DFT results

According to GGA-PBEsol, YRuAl2 (Cmcm) has a volume of 18.4 Å³ per atom.
According to PET-OMAD-S (machine-learned potential), Cd3Zn3S2Te4 (P3m1) has an elastic constant C44 of 16.25 GPa, a Poisson's ratio (Hill average) of 0.336, a longitudinal speed of sound in a polycrystal of 3.629 km/s, a transverse speed of sound in a polycrystal of 1.806 km/s and an elastic Debye temperature of 198.9 K.
According to DD-RSH-CAM+SOC, Y2HfZrN2O4 (C2) (on the lattice of La2HfZrN2O4) has a calculated band gap of 4.12 eV.
According to MACE-MPA-0+D3(BJ) (machine-learned potential), NaLa2TaS4O2 (P1) (remark: doubtful) has a bulk modulus of 55 GPa.
At the GFN1-xTB (tight binding) level, Si3C (Pmn2_1) (-1.5% biaxial strain in the (100) plane) shows a volume of 15.8 Å³ per atom.
According to r²SCAN, LuCoIrGe2 (I-4m2) has a volume of 16.2 Å³ per atom.
According to HSE, Mg5CdPt4Au2 (I4/mmm) (at 15 GPa) has a lowest optical phonon at the zone centre (negative if imaginary) of 75.72 cm⁻¹.
At the MACE-MPA-0 (machine-learned potential) level, CaZn4O5 (C2/m) shows a volume of 11.0 Å³ per atom.
At the r²SCAN level, AgCuHgSnTe4 (I-4) (remark: without LO-TO splitting) shows a highest zone-center phonon frequency of 182 cm⁻¹.
At the HISS+SOC level, Cu3PtGa4 (P4/mmm) (remark: doubtful) shows a density of states within about 0.2 eV of the Fermi level of 0.235 states/eV per atom.
At the HISS level, LaPtGa3 (Fmm2) shows a density of states within about 0.4 eV of the Fermi level of 0.353 states/eV per atom.
At the r²SCAN level, Hf3ZrC2N2 (Cmmm) shows a lattice constant a of 6.509 Å, a lattice constant b of 9.196 Å, a lattice constant c of 3.250 Å, a density of 11.59 g/cm³ and a mean distance to the nearest neighbour of 2.289 Å.
According to optB88-vdW, Ca6HfS8 (Fm-3m) has a formation energy of -2.31 eV per atom.
According to GGA-PBEsol, TiVW (I4mm) (remark: without LO-TO splitting) has a highest zone-center phonon frequency of 274 cm⁻¹.
At the r²SCAN level, C15 ZrCo2 (Fd-3m) (+0.8% uniaxial strain along [001]) shows a volume of 13.4 Å³ per atom. In experiments on unstrained ZrCo2 (Fd-3m), the volume is 13.89 Å³/atom (diffraction).
According to GGA-PBEsol, Al3NPAs (Imm2) (at 5 GPa) (remark: without LO-TO splitting) has a highest zone-center phonon frequency of 544 cm⁻¹.
According to MACE-MPA-0 (machine-learned potential), MgLa2Y (P4mm) (-1.6% biaxial strain in the (001) plane) (remark: without LO-TO splitting) has a highest zone-center phonon frequency of 191 cm⁻¹.
According to r2SCAN+D3(BJ)-ATM, Cd3Mg3S2Se4 (P3m1) (remark: without LO-TO splitting) has a highest zone-center phonon frequency of 375 cm⁻¹.
At the HISS+SOC level, InAl2NAs2 (Imm2) (on the lattice of InAl2NP2) shows a calculated band gap of 1.47 eV.
According to PET-OMat-S (machine-learned potential), ZrTaW2Si2 (Fmm2) has a bulk modulus of 214 GPa.
At the r2SCAN+rVV10 level, CdZn3STe3 (R3m) shows a volume of 27.2 Å³ per atom.
At the PET-OMAD-S (machine-learned potential) level, MgCdZnS3 (Cm) shows a volume of 22.0 Å³ per atom.
According to SevenNet-l3i5 (machine-learned potential), CoCu2Al (Pmmm) has a lowest optical phonon at the zone centre (negative if imaginary) of 155.1 cm⁻¹.
According to PET-OMat-S+D3(BJ) (machine-learned potential), zircon-type TiSiO4 has a mean lattice thermal conductivity at 300 K of 9.158 W/(m K), a lattice thermal conductivity across the c axis at 300 K of 9.369 W/(m K), a lattice thermal conductivity along the c axis at 300 K of 8.738 W/(m K) and a mean lattice thermal conductivity at 300 K with a single isotope of each element of 9.215 W/(m K).
At the PET-OMat-S (machine-learned potential) level, Rb2Na2SeTe (P4mm) shows a shear modulus (Hill average) of 9.35 GPa, a Young's modulus (Hill average) of 23.64 GPa, an elastic constant C11 of 31.81 GPa, an elastic constant C12 of 5.81 GPa, an elastic constant C13 of 12.45 GPa and an elastic constant C33 of 25.60 GPa.
According to r²SCAN, ZrTaW2Ge2 (P4mm) (on the lattice of ZrTaV2Ge2) has a lowest optical phonon at the zone centre (negative if imaginary) of 98.66 cm⁻¹.
According to WC, Hf2N2Se (Immm) (remark: doubtful: it includes the strain energy of another functional's geometry) has an energy relative to the P-3m1 structure of 55.95 meV/atom.
At the GGA-PBEsol level, SrPbCu4O4 (I-4m2) shows a hole mass (harmonic mean over directions) of 0.802 m_e and a highest zone-centre vibration of the computed cell of 607.1 cm⁻¹.
At the PBEsol+D3(BJ)+SOC level, Cs2Li4AsSb (Pmm2) shows a formation energy of -0.61 eV per atom.
At the M06-2X level, Zr2N2O (I4/mmm) shows a calculated band gap of 5.39 eV.
According to r²SCAN, zinc-blende BeS (-0.75% biaxial strain in the (110) plane) has a density of 2.385 g/cm³, a mean distance to the nearest neighbour of 2.097 Å, a shortest distance from S to its first shell of neighbours of 2.097 Å, a longest distance from S to its first shell of neighbours of 2.106 Å and a strain normal to the (110) plane of 0.351 %. In experiments on unstrained BeS (cubic, F-43m), the density is 2.36 g/cm³ (298 K).
At the HSE level, Mg2CoCu3 (R-3m) shows a bulk modulus of 101 GPa.